DFT results

| compound | symmetry | system | functional | remark | result | measured |
|---|---|---|---|---|---|---|
| In₃P₂As | P3m1 | - | PBE | - | a-axis lattice constant 4.267 angstrom; c 10.46 angstrom; crystal density 4.846 g cm⁻³; ⟨dNN⟩ 2.595 angstrom; mean bond length at the P site for 4-fold coordination 2.596 angstrom | - |
| W4Mo3 | I4/mmm | - | r²SCAN | - | a-axis lattice constant 3.161 angstrom; c 22.12 angstrom | - |
| PZT 50/50 | P4mm | - | PBE | - | a-axis lattice constant 5.661 angstrom; c 4.469 angstrom | - |
| HfZrSi₂O₈ | I4̄ | Ga substitutional on Si (site 1 of 2), sublattice concentration 1/4 | PBE | - | a-axis lattice constant 4.822 angstrom; c 10.58 angstrom; mean dopant–neighbour distance over the 4 closest atoms 1.860 angstrom; ΔV/V (per-atom volumes) 2.771 % | - |
| WZ gallium arsenide | - | - | PBEsol | - | a-axis lattice constant 3.991 angstrom; c 6.580 angstrom; crystal density 5.292 g cm⁻³; ⟨dNN⟩ 2.449 angstrom; mean bond length at the As site for 4-fold coordination 2.452 angstrom | a = 3.989, c = 6.564 Å (powder); GaAs (F-43m): density 5.3161 g/cm³ (298 K, given as specific gravity) |
| Sr₂ZrSnO₆ | I4/m | Sc substitutional on Sr, sublattice concentration 1/6 | PBEsol | - | a-axis lattice constant 5.677 angstrom; c 8.254 angstrom; ΔV/V (per-atom volumes) -1.531 % | - |
| HfSnO₄ | Cmmm | F substitutional on O (next to 1 Hf and 2 Sn), sublattice concentration 1/16 | PBEsol | - | a-axis lattice constant 6.798 angstrom; unit cell dimension b 6.894 angstrom; c 3.234 angstrom; mean dopant–neighbour distance over the 3 closest atoms 2.253 angstrom; ΔV/V (per-atom volumes) 2.099 % | - |
| SiWN2 | P3m1 | - | PBE | - | a-axis lattice constant 2.897 angstrom; c 5.829 angstrom; crystal density 9.401 g cm⁻³; ⟨dNN⟩ 1.832 angstrom; shortest nearest-neighbor distance 1.719 angstrom | - |
| In₂SeS | P6₃mc | - | PBE+D3(BJ) | - | a-axis lattice constant 3.945 angstrom; c 16.42 angstrom | - |
| In₂GaAlN₄ | P2₁ | - | PBEsol | - | a-axis lattice constant 6.638 angstrom; unit cell dimension b 5.352 angstrom; c 6.732 angstrom | - |
| MgZnCl4 | C2/m | - | PBE+D3(BJ) | - | a-axis lattice constant 11.92 angstrom; unit cell dimension b 3.588 angstrom; c 6.209 angstrom; crystal density 2.940 g cm⁻³; ⟨dNN⟩ 2.480 angstrom; cell angle beta (conventional cell) 99.97 degrees | - |
| zinc germanium nitride | P3m1 | Al substitutional on Zn, dopant: Al, 11.1% | PBE | - | a-axis lattice constant 3.230 angstrom; c 5.314 angstrom; mean dopant–neighbour distance over the 4 closest atoms 1.908 angstrom; ΔV/V (per-atom volumes) 0.146 % | - |
| Sr₂HfRuO₆ | I4/m | N substitutional on O (6-fold site), dopant: N, 16.7% | PBEsol | - | a-axis lattice constant 5.625 angstrom; c 8.056 angstrom; mean dopant–neighbour distance over the 2 closest atoms 1.981 angstrom; ΔV/V (per-atom volumes) 0.569 % | - |
| Fe | Cmcm | Co substituting for Fe, under +1.5% of biaxial strain in the (10-10) plane, 12.5% Co | PBE | doubtful | a-axis lattice constant 2.495 angstrom; unit cell dimension b 4.221 angstrom; c 3.943 angstrom; mean dopant–neighbour distance over the 12 closest atoms 2.450 angstrom; ΔV/V (per-atom volumes) -0.009 % | - |
| HfTiSi₂ | P2₁/m | vanadium substitutional on Hf, sublattice concentration 1/8 | PBE | - | a-axis lattice constant 5.119 angstrom; unit cell dimension b 3.699 angstrom; c 6.708 angstrom; mean dopant–neighbour distance over the 7 closest atoms 2.631 angstrom; ΔV/V (per-atom volumes) -1.528 % | - |
| LiSi₂N₃ | Cmc2₁ | - | r²SCAN | - | a-axis lattice constant 9.203 angstrom; unit cell dimension b 5.280 angstrom; c 4.775 angstrom; crystal density 3.009 g cm⁻³; ⟨dNN⟩ 1.767 angstrom; shortest nearest-neighbor distance 1.678 angstrom | a = 9.213, b = 5.298, c = 4.78 Å (293 K, powder XRD, on the paper's own axes) |
| Ge₇Si | P3m1 | B substitutional on Si, sublattice concentration 1/4 | PBEsol | - | a-axis lattice constant 3.946 angstrom; c 13.00 angstrom; mean dopant–neighbour distance over the 4 closest atoms 2.162 angstrom; ΔV/V (per-atom volumes) -2.754 % | - |
| shandite-type Ni3Pb2Se2 | R-3m | - | PBEsol | - | a-axis lattice constant 5.573 angstrom; c 14.23 angstrom | a = 5.617, c = 14.286 Å |
| Fe₂Co₃PtNi₂ | Pmmm | - | PBEsol | - | a-axis lattice constant 3.584 angstrom; unit cell dimension b 3.598 angstrom; c 6.993 angstrom | - |
| tantalum pentoxide | Cmmm | - | PBE | - | a-axis lattice constant 3.871 angstrom; unit cell dimension b 13.15 angstrom; c 3.891 angstrom | - |
| Hg₄GaVO₈ | F222 | - | PBEsol | - | a-axis lattice constant 6.686 angstrom; unit cell dimension b 10.57 angstrom; c 11.68 angstrom | - |
| AlCu | R3̄m | Zn substitutional on Al, sublattice concentration 1/16 | PBEsol | - | a-axis lattice constant 2.734 angstrom; c 12.19 angstrom; mean dopant–neighbour distance over the 12 closest atoms 2.651 angstrom; ΔV/V (per-atom volumes) -0.300 % | - |
| W₂Mo₂Se₅Te₃ | P3m1 | P substitutional on Se (site 4 of 5), sublattice concentration 1/15 | rev-vdW-DF2 | - | a-axis lattice constant 3.393 angstrom; c 26.52 angstrom; mean dopant–neighbour distance over the 3 closest atoms 2.432 angstrom; ΔV/V (per-atom volumes) -1.094 % | - |
| Sr₂GaVO₆ | Fm3̄m | - | PBE | - | a-axis lattice constant 7.771 angstrom | - |
| WMo₃S₆Se₂ | Cm | - | PBE+D3(BJ) | - | a-axis lattice constant 25.16 angstrom; unit cell dimension b 3.182 angstrom; c 5.505 angstrom | - |
| RuRhO₄ | P2₁/c | As substitutional on O (next to 2 Rh and 1 Ru), dopant: As, 6.25% | PBE | - | a-axis lattice constant 5.416 angstrom; unit cell dimension b 4.836 angstrom; c 5.431 angstrom; mean dopant–neighbour distance over the 3 closest atoms 2.155 angstrom; ΔV/V (per-atom volumes) 4.006 % | - |
| HfZrS₄ | P3̄m1 | (0001) biaxial strain, ε∥ = +1.5% | PBE+D3(BJ) | - | a-axis lattice constant 3.670 angstrom; c 11.39 angstrom | - |
| chromium diantimonide | Pnnm | Se substitutional on Sb, sublattice concentration 1/16 | PBE | not the ground state | a-axis lattice constant 5.853 angstrom; unit cell dimension b 6.827 angstrom; c 3.525 angstrom; mean dopant–neighbour distance over the 4 closest atoms 2.610 angstrom; ΔV/V (per-atom volumes) -1.002 % | - |
| Co₉Ag₂Cu | Pm | - | PBEsol | - | a-axis lattice constant 6.008 angstrom; unit cell dimension b 2.546 angstrom; c 9.428 angstrom; crystal density 9.688 g cm⁻³; ⟨dNN⟩ 2.421 angstrom; cell angle beta (conventional cell) 105.8 degrees | - |
| rhombohedral molybdenum disulfide | - | - | r2SCAN+D3(BJ) | - | a-axis lattice constant 3.171 angstrom; c 18.41 angstrom | a = 3.166 Å (3R-MoS2 type) |
| ScIn3O6 | R3 | Cd substituting for Sc, 1 in 4 | PBEsol | - | a-axis lattice constant 5.487 angstrom; c 14.53 angstrom; mean dopant–neighbour distance over the 6 closest atoms 2.256 angstrom; ΔV/V (per-atom volumes) 1.083 % | - |
| YScAlN₃ | C2/m | - | PBE | - | a-axis lattice constant 10.54 angstrom; unit cell dimension b 3.217 angstrom; c 9.040 angstrom; crystal density 4.836 g cm⁻³; ⟨dNN⟩ 2.162 angstrom; cell angle beta (conventional cell) 114.6 degrees | - |